DFT (PBEsol) run on TiC (P63/mmc) finished: mean atomic volume = 11.8 A^3/atom [experimental value: TiC (Fm-3m): volume = 10.13 Å³/atom (diffraction)]
rev-vdW-DF2 run on monoclinic PtMoS4 (#10) finished: lattice parameter a = 5.245 angstrom, b-axis length = 3.405 angstrom, c = 6.237 angstrom, ρ = 6.251 g/cm³, ⟨dNN⟩ = 2.415 angstrom, cell angle beta (conventional cell) = 91.15 °
r2SCAN meta-GGA run on tetragonal W2Si3C5 (#119), -3% biaxial strain in the (001) plane, other dimensions held (remark: doubtful: the average over energy may be far from the value at the Fermi level itself, and can even change the other way) finished: D(E) averaged from about 0.2 eV below to about 0.2 eV above EF = 0.327 states/eV per atom
PBE+U run on rhombohedral EuB2ZrO6 (#167) finished: magnetic moment = 0.70 Bohr magnetons per atom
DFT (PBEsol) run on orthorhombic LiMnO2 (#70), -0.75% biaxial strain in the (001) plane finished: hole effective mass (harmonic mean over directions) = 2.145 mₑ, highest spin moment of any atom = 3.419 μB, energy relative to the unstrained structure = 0.981 meV per atom, avg. in-plane stress (+ = tension) = -2.150 GPa [experimental value: LiMnO2 (Pmmn): ordered moment = 3.69 μB (for Mn, at 11 K, by neutron diffraction, on a powder)]
DFT (PBE) run on trigonal Ge5C (#156) finished: mean atomic volume = 20.1 A^3/atom
PET-OMAD-S (machine-learned potential) run on TaInS2 (P-6m2), +1.5% uniaxial strain along [1-100] finished: energy relative to the unstrained structure = 1.657 meV per atom, applied uniaxial stress (σ > 0 for tension) = 1.713 GPa
DFT (PBE) run on hexagonal CaIn2SbP (#186) finished: Hill-averaged shear modulus GH = 23.82 GPa, Young's modulus (Voigt–Reuss–Hill average) = 59.98 GPa, elastic constant C11 = 73.86 GPa, elastic constant C12 = 24.03 GPa, elastic constant C13 = 26.02 GPa, elastic constant C33 = 73.82 GPa
DFT (PBE) run on Fe2Co3Ni3 (Pmmm), +4.5% biaxial strain in the (001) plane finished: mean atomic volume = 11.5 A^3/atom
DFT (PBE) run on trigonal Ru4Pt (#164), -2% biaxial strain in the (0001) plane finished: mean atomic volume = 13.8 A^3/atom
r2SCAN meta-GGA run on PtNi2GeSi2 (Pmm2) finished: E_form = -0.32 eV/atom
r2SCAN+rVV10 run on trigonal Ga5AlN6 (#156) finished: Hill-averaged shear modulus GH = 116.3 GPa, Young's modulus (Voigt–Reuss–Hill average) = 292.9 GPa, elastic constant C11 = 372.8 GPa, elastic constant C12 = 137.9 GPa, elastic constant C13 = 99.66 GPa
DFT (PBEsol) run on Cu2CoSiS4 (I-42m), +1.6% biaxial strain in the (001) plane finished: calculated E_gap = 0.00 eV
WC run on ZrGa2-type TiAl2, -1.2% uniaxial strain along [100] finished: D(E) averaged from about 0.2 eV below to about 0.2 eV above EF = 0.436 states/eV per atom
DFT (PBE) run on tetragonal MnCuCd2 (#123), +1.2% biaxial strain in the (001) plane finished: calculated E_gap = 0.00 eV
PBE+D3(BJ) run on trigonal Mo4SSe4Te3 (#156), +3% biaxial strain in the (0001) plane, other dimensions held finished: wavenumber of the lowest-lying optical phonon at the Brillouin zone centre (negative if imaginary) = 16.68 cm-1